Computed values

## BaO6SnSrZr (F-43m), (001) in-plane biaxial strain of -0.8%
GGA-PBEsol results
calculated smallest valence-to-conduction band gap at the same k-point: 4.433 eV

## Se5Ta2 (Pmm2)
GGA-PBE results
heat of formation: -0.4 eV atom⁻¹

## SbVS4 (P-6m2)
LDA results
electronic DOS in a window of about ±0.2 eV centered on the Fermi energy: 0.682 states/eV per atom
spin polarization near EF: -19.81 %
largest on-site spin moment: 0.467 Bohr magnetons

## MoTe8V2W (P3m1), (0001) in-plane biaxial strain of +0.5%
rev-vdW-DF2 results
volume per atom: 25 A^3/atom

## Al2B2PSb3 (P-6m2)
PBE+D3(BJ) results
heat of formation: 0.6 eV atom⁻¹

## wurtzite aluminum antimonide
GGA-PBEsol results
ρ_calc: 4.235 g/cm3
mean NN distance: 2.663 Å
cell length a: 4.341 Å
unit-cell parameter c: 7.147 Å
average distance from the Sb site to its 4 nearest neighbors: 2.666 Å
experimental value: AlSb (cubic, F-43m): density 4.26 g/cm³ (298 K)

## δ′-dititanium nitride
SCAN results
remark: doubtful: it includes the strain energy of another functional's geometry
heat of formation: -1.5 eV atom⁻¹
experimental value: Ti2N (P42/mnm): formation enthalpy -397.4 kJ/mol (handbook value quoted as experimental)

## MgZnO2 (P3m1), +3% biaxial strain in the (0001) plane, other dimensions held
GGA-PBE results
static εr: 9

## Heusler Co2MnSb (Fm-3m)
GGA-PBEsol results
mean Fermi velocity ⟨vF⟩: 4.309 10⁵ m/s
largest on-site spin moment: 3.352 Bohr magnetons

## InB2N3 (R-3c)
rev-vdW-DF2 results
lowest optical phonon frequency at Γ (imaginary shown as negative): -30.58 cm⁻¹

## PbTiO3 (Pm-3m), on the lattice of PbHfO3
GW (G0W0 from PBEsol) results
calculated band gap Eg: 2.6 eV

## AlTa (Pm-3m)
WC results
heat of formation: 0.1 eV atom⁻¹
experimental value: AlTa (phase not stated): formation enthalpy -19.2 kcal/mol, or -0.416 eV/atom (298 K)

## vanadium disilicide (I4/mmm), same cell size and shape as WSi2
r²SCAN results
calculated band gap Eg: 0.0 eV
experimental value: unstrained VSi2 (P6222): band gap 0 eV (a metal, no gap)

## MoSe4W (Pmmn), ε_[010] = -1%, uniaxial
GFN1-xTB (tight binding) results
volume per atom: 19 A^3/atom

## cadmium(II) fluoride (P42/mnm)
GGA-PBEsol results
remark: doubtful
ν (Hill average): 0.400
experimental value: CdF2 (fluorite, Fm-3m): Poisson's ratio 0.36 (295 K, Hill average of single-crystal constants, ultrasonic pulse)

## GeInO7ScSi (C2), ordered, space group C2, 0% unlike pairs
SevenNet-l3i5 (machine-learned potential) results
energy difference ΔE with respect to the P1 ordered configuration: 0.440 meV per atom

## lithium tantalate (C2/c), (100) in-plane biaxial strain of -3%
PBE0@PBE results
calculated band gap Eg: 6.7 eV
experimental value: unstrained LiTaO3 (R3c): band gap 4.53 eV (powder, diffuse reflectance)

## Zn2GaAl3O8 (Cm), +2.4% biaxial strain in the (100) plane, other dimensions held
GGA-PBEsol results
E_strained − E_unstrained: 15.45 meV per atom
⟨σ∥⟩ (tension positive): 10.10 GPa

## In2PSb (R-3m)
GGA-PBE results
heat of formation: 0.0 eV atom⁻¹

## MoS2Se2W (P-6m2)
GFN1-xTB (tight binding) results
remark: doubtful: it relaxed to a cell whose proportions differ from the given one's by over 8%
C13: 10.73 GPa
C33: 90.40 GPa
C44: 11.95 GPa

## L11 CoPt
revTPSS results
remark: not the ground state
total magnetic moment per atom: 0.0 μ_B/atom
experimental value: CoPt (CuAu type, P4/mmm): saturation moment per atom 1 μB (0 K, ordered state)

## CdMgO2 (P3m1)
MACE-MPA-0 (machine-learned potential) results
B0: 92 GPa

## T′-praseodymium cuprate, 5 GPa
GGA-PBE results
cell length a: 3.935 Å
unit-cell parameter c: 11.73 Å
ρ_calc: 7.483 g/cm3
mean NN distance: 2.170 Å
minimum first-shell distance around Pr: 2.321 Å
longest center-to-vertex distance in the Pr coordination polyhedron: 2.601 Å
experimental value: Pr2CuO4 (I4/mmm) at ambient pressure: a = 3.962, c = 12.236 Å (293 K, neutron powder diffraction)

## CuO6Pb2Tl2 (I4/mmm)
GGA-PBE results
volume per atom: 16 A^3/atom